Computed values

HSE06 predicts that monoclinic BaSnS₃ (space group C2/m) has a volume of 26.2 Å³ per atom.
optB88-vdW gives trigonal TiRuCN (space group P-3m1) a volume of 10.2 Å³ per atom.
r2SCAN gives orthorhombic K₂TlCl₃ (space group Immm) ((100)-plane biaxial strain: +0.5%) a volume of 32.1 Å³ per atom.
r2SCAN+D3(BJ) predicts that monoclinic PdTa₂S₄Se₂ (space group C2/m) has a volume of 20.2 Å³ per atom.
MEAM (force field) gives rhombohedral PtNi (space group R-3m) ((11-20)-plane biaxial strain: +1%) a volume of 13.3 Å³ per atom.
PET-OMat-S (machine-learned potential) gives rhombohedral GaAl₂BAs₄ (space group R3m) a volume of 21.2 Å³ per atom.
PBEsol gives chalcopyrite-type ZnSiP₂ ((100)-plane biaxial strain: -1%) a volume of 18.5 Å³ per atom.
r2SCAN+D3(BJ)-ATM predicts that chalcopyrite CuBS₂ has a volume of 13.9 Å³ per atom.
PBEsol gives orthorhombic Ta₂MoSi (space group Ama2) a volume of 15.6 Å³ per atom.
r2SCAN+SOC gives V7Cu (space group Im-3m) a volume of 13.0 Å³ per atom.
PET-MAD-S 1.6 (machine-learned potential) predicts that monoclinic In₄HgSeTe₂ (space group P2/m) (under an applied pressure of 4 GPa) has a volume of 25.9 Å³ per atom.
PBEsol predicts that orthorhombic BaZnSn (space group Cmcm) has a volume of 30.4 Å³ per atom. When BaZnSn (P63/mmc) is measured, the volume is 31.37 Å³/atom (diffraction).
HSE06 predicts that tetragonal Ti₄HfC₄ (space group I4/m) has a volume of 11.7 Å³ per atom.
MS2 predicts that cubic Cs₃SO₄Cl (space group P-43m) has a volume of 28.4 Å³ per atom.
PBEsol gives hexagonal Ti₅In (space group P-62m) ((0001)-plane biaxial strain: -0.5%) a volume of 17.2 Å³ per atom.
HSE06 predicts that orthorhombic Sn₂Ge₂SSe₂Te (space group Pmm2) has a volume of 26.2 Å³ per atom.
LDA gives Zr₂AlC MAX phase (space group P6₃/mmc) a volume of 16.7 Å³ per atom.
SCAN+rVV10 predicts that cubic ZnSiF₆ (space group Fm-3m) has a volume of 12.5 Å³ per atom.
PBEsol predicts that hexagonal LaZnSi (space group P6₃/mmc) has a volume of 21.7 Å³ per atom.
PBEsol predicts that monoclinic In₂GaAlP₄ (space group Pm) (uniaxially strained by -3% along [010]) has a volume of 22.4 Å³ per atom.
PBEsol predicts that Ra2MgSeO6 (space group Fm-3m) has a volume of 13.2 Å³ per atom.
PBEsol gives orthorhombic CrMo₂Co₆Zn₃ (space group Cmmm) a volume of 11.6 Å³ per atom.
MACE-MPA-0 (machine-learned potential) predicts that monoclinic YScGe₂O₇ (space group C2) ((001)-plane biaxial strain: -0.8%) has a volume of 13.4 Å³ per atom.
LDA predicts that tetragonal Al₃P₂As (space group I-4m2) ((001)-plane biaxial strain: +1%) has a volume of 21.1 Å³ per atom.
PET-OMat-S+D3(BJ) (machine-learned potential) gives half-Heusler TiCoAs (space group F-43m) a volume of 14.2 Å³ per atom.
PBEsol gives In2Al5As6Sb (space group R3m) (-2.25% biaxial strain in the (0001) plane) a volume of 24.3 Å³ per atom.
rev-vdW-DF2 predicts that tetragonal ZrInGa₂ (space group I-4m2) has a volume of 19.2 Å³ per atom.
r2SCAN+SOC gives Zr3InB4 (space group Pmmm) a volume of 13.2 Å³ per atom.
PET-OMAD-S (machine-learned potential) predicts that CaHOBr (space group P63mc) has a volume of 16.8 Å³ per atom.
PET-OMat-S (machine-learned potential) gives B11 TiAu (space group P4/nmm) a volume of 17.1 Å³ per atom. In experiments on TiAu (Pm-3m), the volume is 17.23 Å³/atom (diffraction).
HSE06 predicts that Zr5Al (space group Cmmm) has a volume of 21.8 Å³ per atom.
mBEEF gives In2Al2P3As (space group P-4m2) (-1.5% uniaxial strain along [110]) a volume of 23.4 Å³ per atom.